Calculated properties

Formula & Symmetry & System & Method & Remark & Work function [eV] & measured \\
\hline
CoPt$_2$Ni(1 0 0) & I4/mmm, tetragonal & film 9.4 angstroms in thickness & DFT-LDA & - & 5.59 & - \\
chromium aluminum carbide(11$\bar{2}$0) & R3m, rhombohedral & film 8.4 angstroms in thickness & DFT (PBEsol) & - & 4.14 & - \\
CaLa2Ir & - & (11-20) film, about 8 Å thick (on the ordered crystal's own axes), with Y for the outermost Ca & DFT (r2SCAN) & - & 2.94 & - \\
Zr$_2$PbC MAX phase(11$\bar{2}$0) & - & film 8.4 angstroms in thickness & hybrid DFT (HSE06) & - & 3.47 & - \\
platinum digermanide & - & (110)-oriented film, thickness of about 11 Å, with substitution of the outermost Pt by Ni & hybrid DFT (HSE06) & doubtful & 4.71 & - \\
TaAu$_5$(10$\bar{1}$0) & P$\bar{6}$2m, hexagonal & film 17.1 angstroms in thickness & HSE12s & - & 5.19 & - \\
SrAg$_2$GeSi(1 0 0) & I4mm, tetragonal & film 8.7 angstroms in thickness & rev-vdW-DF2 & - & 3.97 & - \\
Cu2InSe2S & Cc & (010) surface, 5.9 Å film & HSE12s & - & 6.18 & - \\
Zr$_2$ZnAl & - & (100)-oriented film, approximately 11 Å in thickness, {110}-oriented with respect to the parent tetragonal axes & hybrid DFT (HSE06) & - & 3.90 & - \\
Ir$_3$Si(1 0 1) & I4/mcm, tetragonal & film 8.7 angstroms in thickness & r2SCAN+SOC & - & 5.13 & - \\
body-centered tetragonal gallium(1 1 0) & - & film 9.9 angstroms in thickness & PBEsol+D3 & - & 4.43 & Ga (Cmce): work function = 4.2 eV \\
Mn2Fe3Pd & C2/m & (010) surface, 7.0 Å film & hybrid DFT (HSE06) & doubtful & 4.07 & - \\
K2PdS2 & Immm & (100) surface, 5.4 Å film & DFT (PBEsol) & doubtful & 2.78 & - \\
PdAsO$_4$(1 1 0) & I4$_1$md, tetragonal & film 4.6 angstroms in thickness & DFT-LDA & - & 7.51 & - \\
Ba2Sr4Bi3O2 & I4/mmm & (100) surface, 7.6 Å film & DFT (r2SCAN) & - & 2.98 & - \\
tantalum(IV) sulfide & - & Br substitutional on S (Br$_{S}$) in a sheet, 1/24 substitution & hybrid DFT (HSE06) & - & 5.30 & - \\
La$_5$CoAu$_2$(0 1 0) & Pbam, orthorhombic & film 18.6 angstroms in thickness & DFT (r2SCAN) & - & 2.65 & - \\
ScHfCuGa(1 1 0) & F$\bar{4}$3m, cubic & film 9.2 angstroms in thickness & rMS-RPBEl & - & 3.84 & - \\
AlB2-type yttrium diboride(10$\bar{1}$1) & - & film 15.9 angstroms in thickness & SG4 & - & 3.10 & - \\
V$_3$W$_2$Mo$_3$(1 0 0) & Immm, orthorhombic & film 4.6 angstroms in thickness & r2SCAN+SOC & - & 4.12 & - \\
Ti3Au5 & P4/mmm & (110) surface, 7.2 Å film & HISS & doubtful & 4.30 & - \\
Hf4GaSnN2 & P-6m2 & (11-20) surface, 8.0 Å film & DFT (PBEsol) & - & 3.51 & - \\
TaTi$_2$SiC$_4$(11$\bar{2}$0) & P3m1, trigonal & film 8.2 angstroms in thickness & r2SCAN+D3(BJ) & - & 3.54 & - \\
Zr$_2$Al$_3$ & - & (110)-oriented film, ~9 Å thick ({210} of the parent cubic lattice), outermost Al replaced by Ga & DFT-LDA & - & 3.93 & - \\